Calculated properties

| compound | symmetry | case | experimental value | theory | remark | result |
|---|---|---|---|---|---|---|
| CuMoO4-III | P-1 | -2% biaxial strain in the (001) plane | CuMoO4 (P-1): a = 4.737, b = 4.872, c = 5.864 Å (crystal structure determination, on the paper's own axes) | r2SCAN | - | lattice constant a 4.638 Å; lattice constant b 4.769 Å; lattice constant c 5.968 Å; density 5.683 g/cm³; mean distance to the nearest neighbour 1.833 Å; shortest distance from Cu to its first shell of neighbours 1.904 Å |
| Mg₂Ag₃Cd₃ | No. 187 | -0.8% uniaxial strain along [1-100] | - | r2SCAN | - | lattice constant a 6.005 Å; lattice constant c 4.802 Å; density 7.812 g/cm³; mean distance to the nearest neighbour 2.959 Å; shortest distance from Mg to its first shell of neighbours 2.952 Å; longest distance from Mg to its first shell of neighbours 3.028 Å |
| Bi2FeAlO6 | P4/mmm | - | - | r2SCAN | - | lattice constant a 5.336 Å; lattice constant c 3.819 Å; density 9.113 g/cm³; mean distance to the nearest neighbour 2.039 Å |
| BaSrPbF₆ | No. 44 | -2% uniaxial strain along [100] | - | HSE06 | - | lattice constant a 4.158 Å; lattice constant b 6.027 Å; lattice constant c 12.77 Å; density 5.669 g/cm³; mean distance to the nearest neighbour 2.549 Å; shortest distance from Sr to its first shell of neighbours 2.535 Å |
| ZnGaSnSb₃ | No. 44 | - | - | r2SCAN | - | lattice constant a 4.431 Å; lattice constant b 4.453 Å; lattice constant c 18.70 Å; density 5.573 g/cm³; mean distance to the nearest neighbour 2.680 Å |
| germanium(IV) fluoride | No. 15 | - | - | r2SCAN+D3(BJ) | doubtful | lattice constant a 8.944 Å; lattice constant b 4.270 Å; lattice constant c 8.189 Å |
| Kr | Im-3m | at 4 GPa | Kr (solid, Fm-3m) at ambient pressure: density 2.801 g/cm³ (solid at melting point) | HSE06+D3 | - | lattice constant a 4.076 Å; density 4.110 g/cm³; mean distance to the nearest neighbour 3.530 Å; shortest distance from Kr to its first shell of neighbours 3.530 Å; longest distance from Kr to its first shell of neighbours 3.530 Å; change in volume -39.05 % |
| C4H5NO4S | P-1 | +3% biaxial strain in the (001) plane | C4H5NO4S (P-1): a = 6.331, b = 7.472, c = 7.715 Å (150 K, X-ray diffraction, on the paper's own axes) | HSE06+D3 | - | lattice constant a 6.582 Å; lattice constant b 7.570 Å; lattice constant c 7.431 Å; density 1.736 g/cm³; mean distance to the nearest neighbour 1.201 Å; shortest distance from N to its first shell of neighbours 1.044 Å |
| MoVTe₄ | No. 164 | - | - | r2SCAN+rVV10 | - | lattice constant a 3.577 Å; lattice constant c 28.19 Å; density 6.989 g/cm³; mean distance to the nearest neighbour 2.717 Å; shortest distance from Mo to its first shell of neighbours 2.730 Å; longest distance from Mo to its first shell of neighbours 2.730 Å |
| La4Y2C3Se3 | C2/m | - | - | r2SCAN | - | lattice constant a 6.841 Å; lattice constant b 11.89 Å; lattice constant c 7.269 Å; density 5.963 g/cm³; mean distance to the nearest neighbour 2.726 Å; β of the conventional cell 108.6 ° |
| TaPt₆Pb | No. 38 | -1% biaxial strain in the (100) plane | - | r2SCAN | - | lattice constant a 8.092 Å; lattice constant b 5.646 Å; lattice constant c 17.18 Å; density 19.78 g/cm³; mean distance to the nearest neighbour 2.738 Å; shortest distance from Pt to its first shell of neighbours 2.709 Å |
| ZnInGaSe₃Te | No. 1 | +1.2% uniaxial strain along [100] | - | HSE06 | - | lattice constant a 5.959 Å; lattice constant b 5.866 Å; lattice constant c 6.889 Å; density 5.201 g/cm³; mean distance to the nearest neighbour 2.489 Å; shortest distance from Se to its first shell of neighbours 2.425 Å |